First-principles data

compound; space group; system; theory; remark; result; measured
CuCrO2; Cmcm; -3% uniaxial strain along [100]; PBEsol; -; "ω_max(Γ) of the simulation cell 718.5 1/cm; highest spin moment of any atom 2.366 Bohr magnetons; total energy per atom referenced to zero strain 6.365 meV atom⁻¹; tension-positive uniaxial stress -6.558 GPa"; unstrained CuCrO2 (R-3m): ordered moment 2.8 μB (single crystal, for Cr, 5 K, neutron diffraction)
AgSnGaF₆; P312, #149; pressurized to 20 GPa; HSE06; -; calculated smallest direct gap 3.071 eV; -
PtNi₃O₆; R3, #146; +2% isotropic strain within the (0001) plane; PBEsol; -; atomic volume 9.7 Å³ per atom; -
Ta3Se; Pm-3n; -; r2SCAN; -; formation energy per atom 0.04 eV/atom; -
SrMn2F6; P-31m; -; BEEF-vdW; doubtful; direction-averaged hole mass m_h (harmonic mean) 5.976 mₑ; -
LaCuPb; P6₃mc, #186; -; PBEsol; without LO-TO splitting; highest optical phonon frequency at Γ 153 1/cm; -
Na3As-type Na₃P; -; -; PET-OMAD-S (machine-learned potential); -; lowest zone-center optical phonon frequency (negative if imaginary) 85.57 1/cm; -
BaTcN₃; Cmcm, #63; -; SevenNet-l3i5 (machine-learned potential); without LO-TO splitting; highest optical phonon frequency at Γ 1204 1/cm; -
SrCaAuGa; R3m, #160; -; HSE06; doubtful: it includes the strain energy of another functional's geometry; formation energy per atom -0.52 eV/atom; -
BiGaO3; Cm; at 6 GPa; r2SCAN; -; "maximum first-shell O–neighbour separation r_max 1.946 angstrom; ΔV/V -5.952 %"; -
MnF2Cl2; P2/c; at 4.5 GPa; HSE06; -; magnetic moment per atom 0.60 μB/atom; -
Mo3RhPt2; P4/mmm; -; PBEsol; -; calculated VBM–CBM gap 0.00 eV; -
Pb₂AlNbO₆; P4/mmm, #123; -; PBEsol; -; calculated VBM–CBM gap 0.83 eV; -
HgIn4P4Se; R3m; -; PBEsol; without LO-TO splitting; highest optical phonon frequency at Γ 323 1/cm; -
CaMgIn; P4/nmm, #129; -; HSE06; -; lowest zone-center optical phonon frequency (negative if imaginary) 73.01 1/cm; -
Mn₆Mo₂W; Fmmm, #69; -; r2SCAN; doubtful; "density of states within about 0.4 eV of the Fermi energy 0.844 states/eV per atom; spin polarization around the Fermi energy -35.98 %; ω_max(Γ) of the simulation cell 279.3 1/cm; highest spin moment of any atom 3.236 Bohr magnetons"; -